Calculated properties

compound & symmetry & system & functional & remark & result & observed \\
\hline
RuLaC & P4/nmm & - & DFT-PBEsol & without LO-TO splitting & highest zone-center phonon 489 cm-1 & - \\
zinc silicon nitride (ZnSiN$_{2}$) & R$\bar{3}$m & -1.5% uniaxial strain along [1-100] & DFT-PBEsol & - & volume 8 Å³/atom & - \\
Sr5Pb3 & I4/mmm & - & DFT-PBE & - & bulk modulus 21 GPa & - \\
AlB2-type magnesium diboride & - & - & DFT-PBEsol & - & lattice constant a 3.067 Å; lattice constant c 3.486 Å; density 2.685 g/cm³; mean distance to the nearest neighbour 2.009 Å; mean distance from Mg to its 12 nearest neighbours 2.485 Å & a = 3.085, c = 3.519 Å (single crystal, single-crystal X-ray diffraction), density 2.57 g/cm³ \\
SbAlN$_{2}$ & R$\bar{3}$m & - & DFT-PBEsol & - & density 6.337 g/cm³; mean distance to the nearest neighbour 2.185 Å; lattice constant a 3.126 Å; lattice constant c 16.42 Å; mean distance from the Sb site to its 6 nearest neighbours 2.465 Å & - \\
zinc-blende aluminium phosphide & F$\bar{4}$3m & -1% uniaxial strain along [111] & DFT-PBEsol & - & lattice constant a 5.466 Å; density 2.357 g/cm³; mean distance to the nearest neighbour 2.360 Å; shortest distance from Al to its first shell of neighbours 2.360 Å; longest distance from Al to its first shell of neighbours 2.369 Å; mean transverse strain 0.226 % & unstrained AlP (F-43m): a = 5.451 Å (300 K); unstrained AlP (zincblende, F-43m): density 2.401 g/cm³ \\
GaBP$_{2}$ & P$\bar{4}$m2 & - & PET-MAD-S 1.6 (machine-learned potential) & - & volume 16 Å³/atom & - \\
cubic boron phosphide & - & +1.2% biaxial strain in the (001) plane & PBE0 & - & calculated band gap 2.4 eV & unstrained BP (F-43m): band gap 2.0 eV (298 K) \\
Al$_{2}$LaGe$_{2}$ & P$\bar{3}$m1 & -1% uniaxial strain along [0001] & AM05 & - & density of states within about 0.2 eV of the Fermi level 0.355 states/eV per atom; energy relative to the unstrained cell 0.480 meV/atom; uniaxial stress, positive in tension -0.868 GPa & - \\
rock-salt barium telluride & Fm$\bar{3}$m & -1% biaxial strain in the (110) plane & DFT (LDA) & doubtful & electron effective mass 0.34 m_e & - \\
AgSb & P-6m2 & - & DFT-PBEsol & - & density 8.632 g/cm³; mean distance to the nearest neighbour 2.981 Å; lattice constant a 3.355 Å; lattice constant c 4.531 Å; mean distance from the Sb site to its 12 nearest neighbours 3.168 Å & - \\
CuAu-ordered AlGaN$_{2}$ & P$\bar{4}$m2 & +1.6% biaxial strain in the (001) plane & LAK & - & hole mass (harmonic mean over directions) 0.583 m_e; energy relative to the unstrained cell 4.044 meV/atom; mean in-plane stress, positive in tension 4.505 GPa & - \\
D022 VAl3 & I4/mmm & - & DFT-PBEsol & - & lattice constant a 3.738 Å; lattice constant c 8.246 Å; density 3.801 g/cm³; mean distance to the nearest neighbour 2.643 Å & a = 3.78, c = 8.321 Å (D022) \\
GeSiC$_{2}$ & P$\bar{4}$m2 & - & PBEsol on HSE06 bands+SOC & - & electron mobility at 300 K (along c) 1987 cm²/(V s); electron mobility at 300 K (along the stress) 1987 cm²/(V s) & - \\
nickel diselenide (NiSe$_{2}$) & Pa$\bar{3}$ & on the lattice of NiP2 & DFT-HSE06 & - & calculated band gap 0.0 eV & - \\
antifluorite magnesium silicide & - & -2.4% biaxial strain in the (001) plane & DFT-PBEsol & - & bulk modulus 65 GPa & unstrained Mg2Si (Fm-3m): bulk modulus 55 GPa \\
Rh$_{2}$AlSc & P4/mmm & - & DFT-PBEsol & - & transverse speed of sound in a polycrystal 3.269 km/s; elastic Debye temperature 445.0 K & - \\
HgCd$_{3}$S$_{4}$ & P$\bar{4}$m2 & - & DFT-PBEsol & without LO-TO splitting & highest zone-center phonon 286 cm-1 & - \\
ZnBeS$_{2}$ & P3m1 & - & HSE06@PBE & - & calculated band gap 4.2 eV & - \\
zinc-blende cadmium sulphide & - & -1.2% biaxial strain in the (001) plane & GLLB-SC & - & calculated smallest direct gap 2.332 eV & unstrained CdS (zincblende, F-43m): band gap 2.4 eV (300 K, direct) \\
Al$_{2}$NiCo & P4/mmm & - & EAM (force field) & - & volume 12 Å³/atom & - \\
Ag$_{2}$Mo & Immm & - & PET-OMat-S (machine-learned potential) & - & lowest optical phonon at the zone centre (negative if imaginary) 90.35 cm⁻¹ & - \\
VZr2CN2 & I4mm & - & DFT-PBEsol & - & density of states within about 0.2 eV of the Fermi level 0.565 states/eV per atom; spin polarisation near the Fermi level 18.75 %; largest spin moment on one atom 0.402 μB & - \\
Al3P2As & P3m1 & - & PET-OMat-S (machine-learned potential) & - & shear modulus (Hill average) 44.13 GPa; Young's modulus (Hill average) 111.1 GPa; elastic constant C11 143.6 GPa; elastic constant C12 47.72 GPa; elastic constant C13 38.39 GPa; elastic constant C33 153.5 GPa & - \\